Simulation summary

Calculations on LaNaO₂(112̄0) [R3̄m] (7.3-Å-thick slab) with LDA yield an ionization potential (IP) of 4.02 eV. With r2SCAN, we obtain for TaNb3 [Fm-3m] (remark: doubtful: it includes the strain energy of another functional's geometry) a ΔH_mix from the Im3̄m end members Nb and Ta of 0.959 meV/atom. Calculations on Co2NiSi6 [I4/mmm] with PBE yield a lattice constant a of 3.800 Å, a length of lattice vector c of 16.13 Å, a density of 4.922 g/cm³, an average distance from each atom to its closest neighbor of 2.313 Å and a minimum distance between any two atoms of 2.301 Å. Calculations on the (100) surface of Ti2SiGe [C2/m] (8.7 Å film) with WC (remark: doubtful: it includes the strain energy of another functional's geometry) yield a specific surface energy of 1.23 J/m². With PBE, we obtain for MgSiO₃(100) [C2/m] (10.3-Å-thick slab) (remark: doubtful: it includes the strain energy of another functional's geometry) a specific surface energy of 0.84 J/m². With LDA, we obtain for AlSe [C2/m] a harmonic mean of the directional hole effective masses of 0.436 m_0. With PBEsol, we obtain for Bi incorporated on the As sublattice (next to 1 Al and 3 Ga) in AlGa₂As₃ [Imm2] (+0.75% biaxial strain in the (001) plane, 1/15 doping) a lattice constant a of 4.044 Å, a unit-cell edge length b of 12.12 Å, an average distance from the impurity site to the 4 nearest atoms of 2.658 Å and an atomic volume change ΔΩ/Ω_0 of 1.437 %. With rVV10, we obtain for P incorporated on the S sublattice (site 1 of 2) in ordered InSe₀.₅S₀.₅ [R3m] (1 of 8 replaced) a substitution energy E_sub of 1.73 eV. Calculations on AlInO₃ [P6₃/mmc] with HSE06@PBE yield a computed band-gap energy of 4.01 eV. With LDA, we obtain for a sheet of ZrSeTe [P3m1] (3 layers) (remark: doubtful) an E_vac − E_F of 5.22 eV. With PBE, we obtain for ordered Mg₀.₅Zn₀.₅O(100) [Cmmm] (15.5-Å-thick slab) an E_vac − E_F of 5.30 eV. Calculations on a sheet of graphite (C) [P63/mmc] (2 layers) with LDA yield a cleaving energy of 0.17 J/m². Calculations on Si incorporated on the Al sublattice (next to 6 Al and 6 Cu) in η2-CuAl [C2/m] (1 of 15 replaced) with MACE-MPA-0 (machine-learned potential) yield a substitution energy E_sub of 0.56 eV. Calculations on Rh2O3(II)-type In₂O₃ with PBE yield a formation energy of -1.53 eV per atom. Measurements on In2O3 (Ia-3) find a formation enthalpy of -930.9 kJ/mol (298 K). With RPBE, we obtain for ordered Mg₀.₂Zn₀.₈Te(112̄0) [R3m] (4.4-Å-thick slab) (remark: doubtful: it includes the strain energy of another functional's geometry) a specific surface energy of 0.15 J/m². With PBE+D3(BJ), we obtain for a two-dimensional (2D) nanosheet of γ-GaSe [R3m] (number of layers: 2) an ionization potential (IP) of 5.48 eV. Experiment gives GaSe (P-6m2) an ionisation energy of 5.4 eV (ultraviolet photoemission in ultrahigh vacuum). Calculations on a neutral Ga vacancy (site 3 of 3) in a sheet of Ga₅AlSe₆ (simulation box of 36 atoms) with HSE06@PBE yield a computed largest spacing between adjacent energy levels near the Fermi level of 2.057 eV, a computed gap between the highest occupied and lowest unoccupied levels of 0.317 eV, a net spin magnetic moment per cell of 1.001 μ_B and a maximum atom-resolved spin moment of 0.151 μ_B. With HSE06@PBE, we obtain for a thin film exposing the (111) face of Rb₂S (with a thickness of about 9 Å) an ionization potential (IP) of 3.62 eV. Calculations on ordered Sn₀.₅Ge₀.₅ [F4̄3m] with PBEsol yield a lattice constant a of 6.109 Å. With r2SCAN, we obtain for Bi incorporated on the Ge sublattice in Ru₂ThGe₂ [I4/mmm] (1 of 10 replaced) a density of electronic states g(E) within roughly 0.4 eV on either side of the Fermi level of 0.435 states/eV per atom. Calculations on Se incorporated on the As sublattice (site 2 of 5) in In₆PAs₅ [P3m1] (1 of 20 replaced) with r2SCAN (remark: doubtful) yield a substitution energy E_sub of -0.07 eV. With PBE, we obtain for a two-dimensional (2D) nanosheet of Ga₂AlIn₃Se₆ (remark: doubtful) a CBM depth below vacuum of 4.56 eV. Calculations on SnZnSb₂ [I4̄2d] with LDA yield a computed gap between the highest occupied and lowest unoccupied levels of 0.000 eV. Calculations on Al₂InP₃ [Cm] with PBEsol yield a lattice constant a of 14.68 Å, a unit-cell edge length b of 3.952 Å and a length of lattice vector c of 9.436 Å. Calculations on AlIn₂PAs₂ [Pm] with PET-MAD-S 1.6 (machine-learned potential) yield a volume of 25.6 Å³/atom. With vdW-DF-C09, we obtain for a neutral N vacancy in spinel Sn₃N₄ (28-site supercell, μ_Sn at the Sn-rich limit) (remark: doubtful: it includes the strain energy of another functional's geometry) an energy of formation of 1.42 eV. Calculations on a neutral Cu interstitial in zinc-blende BiGa (32-site supercell, μ_Ga at the Ga-rich limit) with r2SCAN yield an energy of formation of 1.34 eV. Calculations on a neutral Se vacancy in a sheet of HfSSe (36-atom cell) with PBE (remark: doubtful) yield a net spin magnetic moment per cell of 0.495 μ_B and a maximum atom-resolved spin moment of 0.030 μ_B. Calculations on a two-dimensional (2D) nanosheet of Bi₃SbTe₆ with HSE03 (remark: doubtful) yield a CBM depth below vacuum of 4.27 eV. Calculations on IrNi3Ge2Si2 [Pm] with PBE yield a formation energy of -0.43 eV per atom. With PBE, we obtain for a neutral Na vacancy (next to 1 As, 4 Na, 4 P and 4 Re) in ordered NaReAs₀.₅P₀.₅ [P4mm] (biaxially strained by +3% in the (001) plane, cell of 24 atoms) a density of electronic states g(E) within roughly 0.4 eV on either side of the Fermi level of 0.638 states/eV per atom. Calculations on NbTa₅N₆ [Pmm2] with r2SCAN yield a lattice constant a of 2.942 Å, a unit-cell edge length b of 8.662 Å and a length of lattice vector c of 5.097 Å.